Simulation summary

DFT-PBEsol run on GaAlPSb (space group P3m1), substitutional cadmium on the aluminum site, 25% Cd-doped finished: a-axis lattice constant = 4.043 angstrom, unit cell dimension c = 6.954 angstrom, doped-site bond distance d_avg, averaged over the 4 nearest neighbours = 2.646 angstrom, relative change in mean atomic volume = 0.476 %
DFT-PBE run on Ba3CaF4Cl4 (space group I4mm) finished: enthalpy of formation = -3.3 eV/atom
DFT-PBEsol run on HfTiO4 (space group Pmc2_1), neutral oxygen vacancy (next to 2 Ti), 24-atom supercell finished: calculated width of the largest electronic gap close to EF = 2.767 eV, calculated gap between the highest occupied and lowest unoccupied levels = 0.347 eV [lab value: HfTiO4 (orthorhombic, Pbcn): optical gap 3.42 eV (film, annealed, indirect allowed transition, XPS Hf:Ti 0.38:0.62, optical absorption)]
DFT-PBEsol run on Sc2InAlN4 (space group R-3m) finished: B0 = 213 GPa
DFT (LDA) run on TiNb2CN2 (space group P-3m1), (10-10) surface plane, thickness t = 10.7 Å finished: work function Φ = 4.3 eV
DFT-PBE run on B11 TiAg (space group P4/nmm) finished: density of states within about 0.2 eV of the Fermi energy = 0.478 states/eV per atom
DFT-PBE run on epsilon-Ti2N finished: a-axis lattice constant = 4.954 angstrom, unit cell dimension c = 3.034 angstrom, crystal density = 4.895 g cm⁻³, average nearest-neighbor distance = 2.080 angstrom, shortest interatomic distance = 2.080 angstrom [lab value: a = 4.943, c = 3.036 Å (anti-rutile type, 298 K), density 4.91 g/cm³ (X-ray density)]
DFT-PBEsol run on BaPbSn2O6 (space group Fm-3m) (remark: doubtful: the cell and its end members may not have kept one structure) finished: ΔE_mix vs. Pm-3m BaSnO3 and Pm-3m PbSnO3 = -1.183 meV atom⁻¹
DFT (r2SCAN) run on D022-TiGa3, (100) surface plane, thickness t = 7.6 Å finished: density of states within about 0.2 eV of the Fermi energy = 0.668 states/eV per atom
DFT (LDA) run on MgZnO2 (space group P3m1), neutral magnesium vacancy (site 3 of 4), 48-atom supercell finished: mean outward displacement of first-shell atoms from the defect site = 0.288 angstrom, maximum change in position of a host atom = 0.300 angstrom
DFT-PBE run on NaLaO2 (space group I4_1/amd), substitutional calcium on the sodium site, sublattice concentration 1/8 finished: a-axis lattice constant = 4.832 angstrom, unit cell dimension c = 11.65 angstrom, doped-site bond distance d_avg, averaged over the 4 nearest neighbours = 2.335 angstrom, relative change in mean atomic volume = 1.618 %
DFT-PBE run on L10 CoPt (space group P4/mmm) finished: net magnetization = 1.1 μ_B/atom [lab value: net moment 1.2 μB/atom]
DFT (LDA) run on Sn2S3Se (space group Pmc2_1), atomically thin sheet, number of layers: 2 (remark: doubtful) finished: CBM depth below vacuum = 5.9 eV
optB88-vdW run on half-Heusler TiPtGe (space group F-43m), (110) surface plane, thickness t = 6.3 Å finished: work function Φ = 4.5 eV
DFT-PBEsol run on RhCuAl2 (space group P4/mmm), (110) surface, 6.3 Å film finished: average nearest-neighbor distance = 2.541 angstrom, slab thickness between the outermost nuclei = 4.359 angstrom, shortest interatomic distance = 2.494 angstrom
WC run on CaAg (space group Cmcm) finished: calculated VBM–CBM gap = 0.0 eV